## pilsenite (Bi4Te3) (R-3m, no. 166), at 1.5 GPa
rVV10 results
remark: without LO-TO splitting
ω_max(Γ): 130 cm⁻¹
measured: Bi4Te3 (R-3m): highest zone-centre phonon = 132.2 cm⁻¹ (film, 50 nm, Raman)

## LaGaSi (C2/m, no. 12)
PBEsol results
formation enthalpy: -0.64 eV/atom

## Ga2AlB3N2P4 (Cm, no. 8), biaxially strained by +1.5% in the (001) plane, cell otherwise fixed
HSE06 results
computed VBM–CBM gap: 1.01 eV

## Li2AgPSeS3 (Cm, no. 8)
r2SCAN results
calculated density: 3.291 g/cc
average nearest-neighbor distance: 2.228 angstrom
lattice parameter along the a axis: 8.037 angstrom
lattice constant b: 7.998 angstrom
unit-cell parameter c: 6.490 angstrom
interaxial angle β in the conventional cell: 127.5 degrees

## Sc2N (I4_1/amd, no. 141)
PET-OMat-S (machine-learned potential) results
average volume per atom: 16.1 Å^3/atom

## AgIn2Sn (P4mm, no. 99)
HSE06 results
single-crystal elastic constant C33: 59.28 GPa
single-crystal elastic constant C44: 13.12 GPa
ν_VRH: 0.416
longitudinal acoustic velocity (polycrystalline average): 2.733 km/s
isotropic aggregate VS: 1.036 km/s
Debye temperature ΘD from the average sound velocity: 121.0 K

## K2CdGeCl6 (R3, no. 146)
HSE06 results
computed VBM–CBM gap: 3.13 eV

## In2GaN3 (P3m1, no. 156)
PET-OMAD-S (machine-learned potential) results
formation enthalpy: -0.15 eV/atom

## Ba3SeTe2 (P-3m1)
PET-MAD-S 1.6 (machine-learned potential) results
formation enthalpy: -2.24 eV/atom

## Y6PdPtAg4 (I4/mmm, no. 139)
HISS results
D(E) averaged from about 0.4 eV below to about 0.4 eV above EF: 0.550 states/eV per atom
mixing energy relative to Y3PdAg2 and Y3PtAg2 in the P4/mmm structure: -3.469 meV/atom

## ZrInAl2 (P4/mmm)
r2SCAN results
room-temperature resistivity: 15.6 μΩ cm

## ZrTe (P4/nmm, no. 129), -2.4% equibiaxial strain in (001)
optB88-vdW results
average volume per atom: 25.9 Å^3/atom
measured: unstrained ZrTe (P-6m2): volume = 23.68 Å³/atom (diffraction)

## famatinite Cu3SbS4 (I-42m), +1.6% biaxial strain in the (100) plane
HSE06 results
elastic strain energy: 2.522 meV/atom
avg. in-plane stress (+ = tension): 1.269 GPa

## Ca4PBiBrCl (P2/m, no. 10)
LDA results
formation enthalpy: -1.58 eV/atom

## RbAuH2I4 (I222, no. 23)
HSE06 results
lowest ω_opt(Γ) (< 0 if imaginary): -76.04 cm⁻¹

## ZrTiZn4 (F-43m)
MACE-MPA-0 (machine-learned potential) results
average volume per atom: 16.0 Å^3/atom

## CdI2-type SiS2 (P-3m1, no. 164), +1% [11-20] uniaxial strain
r2SCAN+D3(BJ) results
average volume per atom: 18.2 Å^3/atom
measured: unstrained SiS2 (I-42d): volume = 21.34 Å³/atom (diffraction)

## Cs2PtF4Cl2 (I4/mmm, no. 139), +1% [001] uniaxial strain
r2SCAN results
lattice parameter along the a axis: 7.046 angstrom
unit-cell parameter c: 8.392 angstrom
calculated density: 4.845 g/cc
average nearest-neighbor distance: 2.336 angstrom
shortest Cl–neighbor distance in the first coordination shell: 2.317 angstrom
longest Cl bond length in the first coordination shell: 2.317 angstrom

## Hf2TiC3 (I4/mmm, no. 139)
BEEF-vdW results
average volume per atom: 11.9 Å^3/atom

## Hg3SSe2 (P3m1, no. 156), at 8 GPa
r2SCAN results
lattice parameter along the a axis: 4.133 angstrom
unit-cell parameter c: 20.49 angstrom
calculated density: 8.672 g/cc
average nearest-neighbor distance: 2.530 angstrom
shortest Hg–neighbor distance in the first coordination shell: 2.471 angstrom
longest Hg bond length in the first coordination shell: 2.588 angstrom

## WTaNbMo3 (Cmm2)
PBEsol results
longitudinal acoustic velocity (polycrystalline average): 5.510 km/s
isotropic aggregate VS: 2.800 km/s
Debye temperature ΘD from the average sound velocity: 370.3 K

## Sn2Si3Ge5 (R3m, no. 160), [0001], [1-100] shear strain component = +1.5%
r2SCAN results
remark: without LO-TO splitting
ω_max(Γ): 393 cm⁻¹

## Ni2Zn2Ge (P-3m1, no. 164)
r2SCAN results
room-temperature resistivity: 9.3 μΩ cm

## Si2GeSn (R3m)
HSE06 results
computed smallest direct gap: 0.616 eV